{"formula": "InP", "case": "shear strain of +3.6% between the [110] and [001] directions", "expt.": "unstrained InP (F-43m): electron mobility 4600 cm²/(V s) (295 K); unstrained InP (cubic, F-43m): hole mobility 150 cm²/(V s) (300 K)", "xc": "PBEsol on HSE06 bands + spin-orbit coupling", "electron mobility at 300 K (mean over directions) [cm²/(V s)]": 4010, "hole mobility at 300 K (mean over directions) [cm²/(V s)]": 308.3}
{"formula": "InTe", "sg": "No. 160", "expt.": "InTe (I4/mcm): hole mobility 150 cm²/(V s), hole mobility 35 cm²/(V s) (single crystal, 7.5e+19 carriers per cm³, in the basal plane, 300 K, Hall mobility, Hall effect and resistivity along [110]), hole mobility 10 cm²/(V s) (single crystal, 7.5e+19 carriers per cm³, 300 K, Hall mobility, Hall effect and resistivity along c)", "xc": "PBEsol on HSE06 bands + spin-orbit coupling", "electron mobility at 300 K (mean over directions) [cm²/(V s)]": 981.2, "electron mobility at 300 K (in the basal plane) [cm²/(V s)]": 850.3, "electron mobility at 300 K (along c) [cm²/(V s)]": 1243, "hole mobility at 300 K (mean over directions) [cm²/(V s)]": 343.5, "hole mobility at 300 K (in the basal plane) [cm²/(V s)]": 155.7, "hole mobility at 300 K (along c) [cm²/(V s)]": 719.0}